Calculations on GdSeS [P4/nmm, tetragonal] ([100], [001] shear strain component = +3.38%) with PBE yield a mean distance to the nearest neighbour of 2.826 Å, a shortest distance from S to its first shell of neighbours of 2.825 Å and a longest distance from S to its first shell of neighbours of 2.919 Å. Calculations on spinel CdCr2S4 [Fd-3m] (+1% biaxial strain in the (001) plane, other dimensions held) with PBEsol yield a magnetic moment of 0.86 μB per atom. In the lab, unstrained CdCr2S4 (spinel, Fd-3m) shows a saturation moment per atom of 0.86 μB. With HSE06@PBE, we obtain for SrPbZr2O6 [P4/mmm, tetragonal] a calculated band gap of 4.48 eV. With PBE, we obtain for YMnSi [P4/nmm] a volume of 18.4 Å³ per atom. Calculations on ordered Hf0.5Ti0.5N [P4/mmm, tetragonal] (-1.5% isotropic strain within the (001) plane) with PBEsol yield a lattice constant a of 3.049 Å, a lattice constant c of 4.390 Å, a density of 10.35 g/cm³, a mean distance to the nearest neighbour of 2.156 Å, a shortest distance from Ti to its first shell of neighbours of 2.156 Å and a longest distance from Ti to its first shell of neighbours of 2.195 Å. With PBEsol, we obtain for LaPt5 [P6/mmm, hexagonal] (under uniaxial strain of +1.6% in the [1-100] direction) a volume of 18.4 Å³ per atom. Experiment gives unstrained LaPt5 (P6/mmm) a volume of 18.42 Å³/atom (diffraction). Calculations on HfSnO4 [P21212] with LDA (remark: doubtful: it relaxed to a cell whose proportions differ from the given one's by over 8%) yield a formation energy of -2.95 eV per atom. Calculations on AgAu4Sb [P-6m2, hexagonal] with WC yield a density of states within about 0.2 eV of the Fermi level of 0.308 states/eV per atom. With PET-OMat-S (machine-learned potential), we obtain for MgS [P63mc] (+1% biaxial strain in the (0001) plane) a volume of 23.4 Å³ per atom. In experiments on unstrained MgS (Fm-3m), the volume is 17.61 Å³/atom (diffraction). With PET-OMat-S (machine-learned potential), we obtain for Zn4SSeTe2 [P3m1] an elastic constant C44 of 20.19 GPa, a Poisson's ratio (Hill average) of 0.296, a longitudinal speed of sound in a polycrystal of 4.002 km/s, a transverse speed of sound in a polycrystal of 2.153 km/s and an elastic Debye temperature of 242.6 K. Calculations on Al3Ge2 [P4/mbm, tetragonal] with r2SCAN yield a density of 4.303 g/cm³, a mean distance to the nearest neighbour of 2.678 Å, a lattice constant a of 7.565 Å, a lattice constant c of 3.050 Å and a mean distance from the Al site to its first shell of neighbours of 2.735 Å. Calculations on AuAg3Sn4 [P2/m, monoclinic] with PET-OMAD-S (machine-learned potential) (remark: without LO-TO splitting) yield a highest zone-center phonon of 190 cm⁻¹.